First-principles data

Task: estimate the DFT (PBEsol) result for triclinic Ta<sub>4</sub>As<sub>5</sub>P<sub>3</sub> (P1).
Answer: bulk modulus B 158 GPa

Task: estimate the DFT (r2SCAN) result for tetragonal RhIn<sub>2</sub> (P4/mmm) (using the CoIn<sub>2</sub> cell parameters).
Answer: electronic density of states near the Fermi level (within about 0.2 eV) 0.409 states/eV per atom, mean Fermi velocity ⟨v<sub>F</sub>⟩ 8.451 10⁵ m/s, intraband plasma frequency ω<sub>p</sub> (isotropic average) 6.759 eV, unscreened plasma energy in the basal plane 7.429 eV, c-axis unscreened plasma energy 5.165 eV and directionally averaged resistivity–mean free path product 10.20 10⁻¹⁶ Ω m²

Q: What does DFT (r2SCAN) give for rhombohedral HfZrMoN<sub>2</sub> (R3m)?
A: The ρ(300 K) is 57.9 uOhm cm.

Q: What does hybrid DFT (HSE06) give for triclinic CuBiW<sub>2</sub>O<sub>8</sub> (P1)?
A: The theoretical band gap is 2.30 eV.
In experiments on it, the band gap is 1.8 eV (powder, UV-visible absorption).

Task: estimate the MACE-MPA-0 (machine-learned potential) result for cubic MgAuPdZn (F-43m) (remark: without LO-TO splitting).
Answer: highest-frequency Γ mode without LO–TO splitting 236 1/cm

Task: estimate the r²SCAN+D3(BJ) result for rhombohedral ZrS<sub>2</sub> (R-3m) (biaxial ε<sub>∥</sub> = +0.5%, (0001) plane).
Answer: lowest q = 0 optical phonon frequency ν<sub>opt</sub> (minus sign if imaginary) 20.76 1/cm

Task: estimate the GLLB-SC result for Zr2CN4 (P-3m1).
Answer: theoretical band gap 3.76 eV

Task: estimate the PET-OMAD-S (machine-learned potential) result for rhombohedral Ti<sub>2</sub>GaN (R-3m).
Answer: V/N 12.7 Å³/atom